Simulation summary

At the r²SCAN level, Ga2Al2AsSb3 (R3m) (remark: without LO-TO splitting) shows a maximum zone-center phonon frequency (no LO-TO splitting) of 358 cm-1.
According to PBEsol, Au2MgSiTe4 (I-4) (remark: without LO-TO splitting) has a maximum zone-center phonon frequency (no LO-TO splitting) of 325 cm-1.
At the r²SCAN level, Na3Li3TePo2 (Imm2) (+2.25% uniaxial strain along [001], other dimensions held) (remark: without LO-TO splitting) shows a maximum zone-center phonon frequency (no LO-TO splitting) of 251 cm-1.
At the PBEsol level, Zr3Ti3Ge2As (P-62m) ((0001)-plane biaxial strain: +2%) (remark: without LO-TO splitting) shows a maximum zone-center phonon frequency (no LO-TO splitting) of 302 cm-1.
According to PBEsol, Ta3Zr3CN2 (P3m1) (remark: without LO-TO splitting) has a maximum zone-center phonon frequency (no LO-TO splitting) of 611 cm-1.
According to PET-OMat-S (machine-learned potential), CoAlF6 (R-3) (remark: without LO-TO splitting) has a maximum zone-center phonon frequency (no LO-TO splitting) of 627 cm-1.
According to r²SCAN, CaC2-type barium peroxide (+0.75% axial strain in the [110] direction) (remark: without LO-TO splitting) has a maximum zone-center phonon frequency (no LO-TO splitting) of 911 cm-1. Experiment gives unstrained BaO2 (I4/mmm) a highest zone-centre phonon of 843 cm⁻¹ (powder, Raman).
At the r²SCAN level, InGa3NP2As (Pmm2) (-1.5% biaxial strain in the (001) plane) (remark: without LO-TO splitting) shows a maximum zone-center phonon frequency (no LO-TO splitting) of 563 cm-1.
At the PBEsol+D3(BJ) level, alpha-lithium oxide (+4.5% axial strain in the [001] direction) (remark: without LO-TO splitting) shows a maximum zone-center phonon frequency (no LO-TO splitting) of 576 cm-1. When unstrained Li2O (antifluorite, Fm-3m) is measured, the highest zone-centre phonon is 520 cm⁻¹ (powder, Raman spectroscopy).
According to r²SCAN, Sr2CN2BrI (Cm) (on the lattice of Ba2CN2BrI) (remark: without LO-TO splitting) has a maximum zone-center phonon frequency (no LO-TO splitting) of 1988 cm-1.
According to r²SCAN+D3(BJ), ordered Ga0.875Al0.125Se (P3m1) (remark: without LO-TO splitting) has a maximum zone-center phonon frequency (no LO-TO splitting) of 420 cm-1.
According to PBEsol, Li2GeSe3 (Imm2) ((001)-plane biaxial strain: +1%) (remark: without LO-TO splitting) has a maximum zone-center phonon frequency (no LO-TO splitting) of 361 cm-1.
At the PBEsol level, CsAgCdO2 (C2/m) (lattice parameters set to CsNaCdO2 values) (remark: without LO-TO splitting) shows a maximum zone-center phonon frequency (no LO-TO splitting) of 507 cm-1.
At the MACE-MPA-0 (machine-learned potential) level, Pr2Sn2O5S2 (I4/mmm) (remark: without LO-TO splitting) shows a maximum zone-center phonon frequency (no LO-TO splitting) of 868 cm-1.
According to HSE06, Zn5S2SeTe2 (R3m) (remark: without LO-TO splitting) has a maximum zone-center phonon frequency (no LO-TO splitting) of 325 cm-1.
According to r²SCAN, In5P4Sb (Imm2) (-2.4% biaxial strain in the (100) plane) (remark: without LO-TO splitting) has a maximum zone-center phonon frequency (no LO-TO splitting) of 346 cm-1.
At the vdW-DF2 level, MgZn3Se2Te2 (P3m1) ((0001)-plane biaxial strain: -1.2%) (remark: without LO-TO splitting) shows a maximum zone-center phonon frequency (no LO-TO splitting) of 279 cm-1.
At the r²SCAN level, MoNi3 (P63/mmc) (remark: without LO-TO splitting) shows a maximum zone-center phonon frequency (no LO-TO splitting) of 271 cm-1.
According to r²SCAN+rVV10, Sn2Ge2SSe3 (Pm) ((001)-plane biaxial strain: +3%) (remark: without LO-TO splitting) has a maximum zone-center phonon frequency (no LO-TO splitting) of 263 cm-1.
At the GFN1-xTB (tight binding) level, ordered Sn0.25Si0.75 (P-4m2) (under an applied pressure of 2 GPa) (remark: without LO-TO splitting) shows a maximum zone-center phonon frequency (no LO-TO splitting) of 477 cm-1.
According to MACE-MPA-0 (machine-learned potential), AuZn5 (P-62m) ((0001)-plane biaxial strain: -1.5%) (remark: without LO-TO splitting) has a maximum zone-center phonon frequency (no LO-TO splitting) of 156 cm-1.
At the PBEsol level, Pd5Al3 (Cmmm) (remark: without LO-TO splitting) shows a maximum zone-center phonon frequency (no LO-TO splitting) of 362 cm-1.
At the PBEsol level, In5AlAs3P3 (P3m1) (remark: without LO-TO splitting) shows a maximum zone-center phonon frequency (no LO-TO splitting) of 370 cm-1.
According to PET-OMat-S (machine-learned potential), MgCdGe2As4 (I-4) (remark: without LO-TO splitting) has a maximum zone-center phonon frequency (no LO-TO splitting) of 278 cm-1.